Computed values

DFT (r2SCAN) predicts that Zn2TiO4 [C2/m] has a V/N of 11.2 A^3/atom. Measurements on Zn2TiO4 (P4322) find a volume of 10.81 Å³/atom (diffraction).

DFT (r2SCAN) gives La4NiGe3 [Pmm2, no. 25] a V/N of 26.2 A^3/atom.

DFT (r2SCAN) predicts that CuZnSb2 [Amm2, no. 38] has a V/N of 22.2 A^3/atom.

DFT (r2SCAN) gives NiInSn3 [C2/m, no. 12] a V/N of 22.8 A^3/atom.

DFT (r2SCAN) gives ScNi4Zn2 [I4/mmm, no. 139] a V/N of 12.7 A^3/atom.

DFT (r2SCAN) gives CdAsO2F [P2_1/m, no. 11] a V/N of 14.7 A^3/atom.

DFT (r2SCAN) gives Ca2Pd2P [Immm] a V/N of 20.0 A^3/atom.

DFT (r2SCAN) gives MgPd4Sb [Cmmm] a V/N of 16.1 A^3/atom.

DFT (r2SCAN) gives Li3Ag2NpS6 [C2/m, no. 12] a V/N of 18.6 A^3/atom.

DFT (r2SCAN) gives NiRh5Ga4 [P4/mmm, no. 123] a V/N of 13.3 A^3/atom.

DFT (r2SCAN) predicts that CeRh2Sn [Amm2, no. 38] has a V/N of 19.3 A^3/atom.

DFT (r2SCAN) predicts that Mg5CuZn4 [P4/mmm] has a V/N of 16.9 A^3/atom.

DFT (r2SCAN) predicts that HfTaN2 [Pbcm, no. 57] has a V/N of 11.1 A^3/atom.

r²SCAN+rVV10 predicts that Na4RaBr6 [Cmcm] has a V/N of 28.9 A^3/atom.

DFT (r2SCAN) predicts that CrFe2GaC [P4/mmm, no. 123] has a V/N of 11.3 A^3/atom.

DFT (r2SCAN) predicts that BaMgSn6 [P4/mmm, no. 123] has a V/N of 31.1 A^3/atom.

DFT (r2SCAN) gives CaHg2TeO6 [R-3, no. 148] a V/N of 13.4 A^3/atom.

DFT (r2SCAN) gives La2Ni2Cu3 [C2/m, no. 12] a V/N of 19.0 A^3/atom.

DFT (r2SCAN) predicts that Ca2AuSn [P4/mmm, no. 123] has a V/N of 25.7 A^3/atom.

DFT (r2SCAN) gives Sc3IrGe3 [Cmcm, no. 63] a V/N of 18.0 A^3/atom.

DFT (r2SCAN) gives Ni8Al [I4/mmm] a V/N of 10.7 A^3/atom.

DFT (r2SCAN) predicts that TiVRhGa [F-43m, no. 216] has a V/N of 14.4 A^3/atom.

DFT (r2SCAN) gives ZrTa2Tc3 [P4/mmm, no. 123] a V/N of 16.4 A^3/atom.

DFT (r2SCAN) gives Cu2Au5Zn2 [C2/m, no. 12] a V/N of 15.9 A^3/atom.

r²SCAN+rVV10 gives La4SbSe2S [Imma, no. 74] a V/N of 29.1 A^3/atom.

DFT (r2SCAN) gives CrPd6Au2 [P4_2/mnm, no. 136] a V/N of 15.4 A^3/atom.

DFT (r2SCAN) predicts that ScPd5Sb [P4/mmm, no. 123] has a V/N of 17.1 A^3/atom.

DFT (r2SCAN) gives Ni3Ir2Pt2 [C2/m, no. 12] a V/N of 13.2 A^3/atom.

r²SCAN+U gives Sr2NiPtO6 [P21/c] a V/N of 12.3 A^3/atom.

r²SCAN+rVV10 gives Rb2Ce2PuS6 [C2/m] a V/N of 31.0 A^3/atom.

DFT (r2SCAN) gives Sc4NiB14 [P4/mnc, no. 128] a V/N of 9.3 A^3/atom.

DFT (r2SCAN) predicts that Mg4Ni5Bi4 [R3m] has a V/N of 18.6 A^3/atom.